DFT results

With r2SCAN meta-GGA, we obtain for B4CoFeNi2 in Pm (+1.5% [100] uniaxial strain) a V/N of 7.8 A^3/atom. Calculations on Cd3Hg3Se5Te in P3m1 with r2SCAN meta-GGA yield a theoretical band gap of 0.00 eV. With DFT (PBEsol), we obtain for Sr2Ni4Mg3Zn3 in P2/m a formation energy from the elements of -0.14 eV/atom. With PET-OMat-S (machine-learned potential), we obtain for CGaHf3 in Cmcm a min. optical phonon freq. at Γ (imag. as negative) of 83.59 cm⁻¹. With r2SCAN meta-GGA, we obtain for GeNi2Pd2Ta in P4mm a mass density of 11.24 g/cm3, a mean nearest-neighbor separation of 2.455 Å, a lattice constant a of 3.428 Å, a c lattice constant of 7.337 Å and a ⟨d⟩ from the Ta site to its 9 NNs of 2.687 Å. Calculations on thortveitite-type indium disilicate (-0.8% [001] uniaxial strain) with r2SCAN meta-GGA yield a V/N of 12.0 A^3/atom. Experiment gives unstrained In2Si2O7 (C2/m) a volume of 11.89 Å³/atom (300 K, diffraction). Calculations on ordered Sn0.2Si0.8C in R3m with GFN1-xTB (tight binding) yield a V/N of 11.7 A^3/atom. Calculations on Al4Co3Ni in Im-3m with MACE-MPA-0 (machine-learned potential) yield a V/N of 11.7 A^3/atom.